Calculated properties

| Compound | Symmetry | Case | Method | Remark | Result | experiment |
|---|---|---|---|---|---|---|
| CoZn | P-6m2 | - | CHGNet 0.3.0 (machine-learned potential) | - | average volume per atom 12.4 Å^3/atom | - |
| In2Ge4O11 | P-1, No. 2 | - | MACE-MPA-0+D3(BJ) (machine-learned potential) | without LO-TO splitting | highest Γ-point phonon frequency 918 cm^-1 | - |
| Sc2GeSiO7 | Cm, No. 8 | -1.6% biaxial strain parallel to (001) | rigid-ion Morse (force field) | - | energy difference ΔE with respect to the unstrained lattice 4.173 meV/atom; mean biaxial stress (tension positive) -3.510 GPa | - |
| Mg5Hg3S4Se4 | R3m, No. 160 | - | WC | - | calculated bandgap energy 0.15 eV | - |
| Si2GeN4 | P1, No. 1 | uniaxial [010] strain of -0.5% | PBEsol | - | energy difference ΔE with respect to the unstrained lattice 0.236 meV/atom; uniaxial stress (+ tensile, − compressive) -1.428 GPa | - |
| hexagonal Ge2Sb2Te5 | P-3m1 | -2% biaxial strain in the (0001) plane | rev-vdW-DF2 | - | energy difference ΔE with respect to the unstrained lattice 6.741 meV/atom; mean biaxial stress (tension positive) -1.679 GPa | - |
| ordered NbW0.75Mo0.25 | Pm, No. 6 | -1.5% biaxial strain parallel to (001) | PBEsol | - | density of electronic states g(E) within roughly 0.2 eV on either side of the Fermi level 0.603 states/eV per atom | - |
| rutile GeO2 | P42/mnm | +0.75% uniaxial strain along [110] | PET-OMat-S (machine-learned potential) | without LO-TO splitting | highest Γ-point phonon frequency 774 cm^-1 | unstrained GeO2 (rutile-type, P42/mnm): highest zone-centre phonon = 873 cm⁻¹ (300 K, micro-Raman spectroscopy) |